Calculated properties

Within r2SCAN+U, Al1 Fe1 K1 Na1 O4 (P4_1) is found to have a largest atomic moment of 3.71 μB, a magnetisation of 0.00 T and a lead of parallel spins over the best other order of -175 meV per magnetic atom.
Within r2SCAN meta-GGA, Al3 Mo1 (Immm) is found to have a largest atomic moment of 0.52 μB, a magnetisation of 0.00 T, a size of the spin polarisation at Fermi level of 0.00 % and a lead of parallel spins over the best other order of -13 meV per magnetic atom.
MnFe6CoRhPt (P4mm) was studied in r2SCAN meta-GGA, where its largest atomic moment equals 3.95 μB, its magnetisation equals 2.23 T, its size of the spin polarisation at Fermi level equals 32 % and its lead of parallel spins over the best other order equals 9 meV per magnetic atom.
In2 N1 Sc6 (Fm-3m) was studied in r2SCAN meta-GGA (remark: the magnetic order is undecided), where its largest atomic moment equals 0.16 μB, its magnetisation equals 0.14 T, its size of the spin polarisation at Fermi level equals 34 % and its lead of parallel spins over the best other order equals 3 meV per magnetic atom.
Bi2 Cu1 Sc4 (P-4m2) was studied in r2SCAN+rVV10 (remark: the magnetic order is undecided), where its largest atomic moment equals 0.40 μB, its magnetisation equals 0.08 T, its size of the spin polarisation at Fermi level equals 13 % and its lead of parallel spins over the best other order equals 2 meV per magnetic atom.
Ba3 Br1 La1 N2 (R3m) was studied in r2SCAN+rVV10 (remark: the magnetic order is undecided), where its largest atomic moment equals 0.14 μB, its magnetisation equals 0.02 T and its size of the spin polarisation at Fermi level equals 33 %.
Within DFT (PBEsol), Al3 Hf4 Sc2 (P6_3/mcm) (remark: the magnetic order is undecided) is found to have a largest atomic moment of 0.07 μB, a magnetisation of 0.03 T, a size of the spin polarisation at Fermi level of 5 % and a lead of parallel spins over the best other order of 1 meV per magnetic atom.
Ta3 Ti1 (Immm) was studied in r2SCAN meta-GGA (remark: the magnetic order is undecided), where its largest atomic moment equals 0.47 μB, its magnetisation equals 0.00 T, its size of the spin polarisation at Fermi level equals 0.00 % and its lead of parallel spins over the best other order equals -4 meV per magnetic atom.
Within r2SCAN meta-GGA, Ti2Cr3Ge (P63/mmc) is found to have a largest atomic moment of 1.56 μB, a magnetisation of 0.00 T, a size of the spin polarisation at Fermi level of 0.00 % and a lead of parallel spins over the best other order of -10 meV per magnetic atom.
La2 O1 Ru2 Si2 (P-4m2) was studied in DFT (PBEsol) (remark: the magnetic order is undecided), where its largest atomic moment equals 0.05 μB, its magnetisation equals 0.05 T and its size of the spin polarisation at Fermi level equals 9 %.
Within r2SCAN meta-GGA, C2 Ta1 W1 (P-6m2) (remark: the magnetic order is undecided) is found to have a largest atomic moment of 0.12 μB, a magnetisation of 0.11 T and a size of the spin polarisation at Fermi level of 12 %.
Within r2SCAN meta-GGA, Co2 Fe3 Mn1 Rh2 (Pn-3m) is found to have a largest atomic moment of 3.65 μB, a magnetisation of 2.14 T, a size of the spin polarisation at Fermi level of 6 % and a lead of parallel spins over the best other order of 183 meV per magnetic atom.
Within r2SCAN meta-GGA, In2 O1 Sc6 (Fm-3m) is found to have a largest atomic moment of 0.30 μB, a magnetisation of 0.24 T, a size of the spin polarisation at Fermi level of 74 % and a lead of parallel spins over the best other order of 18 meV per magnetic atom.
Within r2SCAN meta-GGA, HfAl (R-3m) (remark: the magnetic order is undecided) is found to have a largest atomic moment of 0.05 μB, a magnetisation of 0.01 T, a size of the spin polarisation at Fermi level of 1 % and a lead of parallel spins over the best other order of 1 meV per magnetic atom.
NiAs-type VTe (P63/mmc) was studied in r2SCAN+rVV10, where its largest atomic moment equals 2.51 μB, its magnetisation equals 0.00 T and its lead of parallel spins over the best other order equals -164 meV per magnetic atom.
As1 Mn1 Na1 (P4/nmm) was studied in r2SCAN meta-GGA, where its largest atomic moment equals 3.96 μB, its magnetisation equals 0.00 T and its lead of parallel spins over the best other order equals -460.6 meV per magnetic atom. In the lab, As1 Mn1 Na1 (P4/nmm) shows an ordered moment of 4 μB (tetragonal Cu2Sb-type, powder, for Mn, neutron diffraction).
TiNiAl (Cmcm) was studied in r2SCAN meta-GGA, where its largest atomic moment equals 0.76 μB, its magnetisation equals 0.30 T, its size of the spin polarisation at Fermi level equals 22 % and its lead of parallel spins over the best other order equals 13 meV per magnetic atom.
Within r2SCAN meta-GGA, YCoSi (Pnma) is found to have a largest atomic moment of 1.09 μB, a magnetisation of 0.00 T, a size of the spin polarisation at Fermi level of 0.00 % and a lead of parallel spins over the best other order of -40 meV per magnetic atom.
Br1 La5 Si3 (P6_3/mcm) was studied in r2SCAN+rVV10, where its largest atomic moment equals 0.28 μB, its magnetisation equals 0.09 T and its size of the spin polarisation at Fermi level equals 75 %.
Zn3Mn2O5 (Cmc21) was studied in r2SCAN meta-GGA, where its largest atomic moment equals 3.91 μB, its magnetisation equals 0.00 T and its lead of parallel spins over the best other order equals -122 meV per magnetic atom.
Within r2SCAN meta-GGA, N1 Sn2 Ti6 (Fm-3m) is found to have a largest atomic moment of 0.41 μB, a magnetisation of 0.00 T, a size of the spin polarisation at Fermi level of 0.00 % and a lead of parallel spins over the best other order of -11 meV per magnetic atom.
Within r2SCAN meta-GGA, Co1 Fe1 Sb2 Ta2 (P-4m2) (remark: the magnetic order is undecided) is found to have a largest atomic moment of 0.42 μB, a magnetisation of 0.06 T, a size of the spin polarisation at Fermi level of 17 % and a lead of parallel spins over the best other order of 3 meV per magnetic atom.
Within r2SCAN meta-GGA, V3CrB2 (Amm2) is found to have a largest atomic moment of 1.02 μB, a magnetisation of 0.05 T and a size of the spin polarisation at Fermi level of 28 %.
Al5MoO9 (P-3) was studied in r2SCAN meta-GGA, where its largest atomic moment equals 0.94 μB, its magnetisation equals 0.00 T and its lead of parallel spins over the best other order equals -67 meV per magnetic atom.